DFT results

When zinc blende aluminum nitride (+1.2% shear strain between [001] and [110]) is calculated with BEEF-vdW (remark: without LO-TO splitting), the highest phonon wavenumber at q = 0 (without LO–TO splitting) is 645 cm-1. In the lab, AlN (F-43m) shows a highest zone-centre phonon of 646 cm⁻¹ (film, infrared spectroscopic ellipsometry).
We ran r2SCAN on tetragonal sodium bisulfide (I4/m) (remark: without LO-TO splitting) and found that its highest phonon wavenumber at q = 0 (without LO–TO splitting) is 2521 cm-1.
We ran PBEsol on orthorhombic InGa$_2$As$_3$ (Pmm2) (remark: without LO-TO splitting) and found that its highest phonon wavenumber at q = 0 (without LO–TO splitting) is 258 cm-1.
We ran r2SCAN on Ba4BiSbO8 (Cmmm) (remark: without LO-TO splitting) and found that its highest phonon wavenumber at q = 0 (without LO–TO splitting) is 694 cm-1.